Computed values

Q: What does r2SCAN meta-GGA give for tetragonal KAg2VO4 [I-42m]?
A: The volume is 15.2 Å³/atom.

Q: What does r2SCAN meta-GGA give for monoclinic Sr2ScNbO6 [C2/m]?
A: The volume is 13.2 Å³/atom.

Q: What does DFT (PBEsol) give for YZrPd2 [Amm2]?
A: The volume is 19.9 Å³/atom.

Q: What does HSE06 hybrid DFT give for trigonal InGa5As5Sb [P3m1]?
A: The volume is 24.8 Å³/atom.

Task: estimate the HSE06 hybrid DFT result for tetragonal Nb3HfCN3 [I4mm].
Answer: volume 10.9 Å³/atom

Q: What does HSE06 hybrid DFT give for A15 V3Ga [Pm-3n]?
A: The volume is 13.3 Å³/atom.

Task: estimate the DFT (PBEsol) result for monoclinic Ca5B3O9F [Cm] (+0.75% [010] uniaxial strain).
Answer: volume 12.5 Å³/atom
In the lab, unstrained Ca5B3O9F (Cm) shows a volume of 12.59 Å³/atom (diffraction).

Task: estimate the r2SCAN meta-GGA result for cubic AlTe [Fm-3m].
Answer: volume 24.9 Å³/atom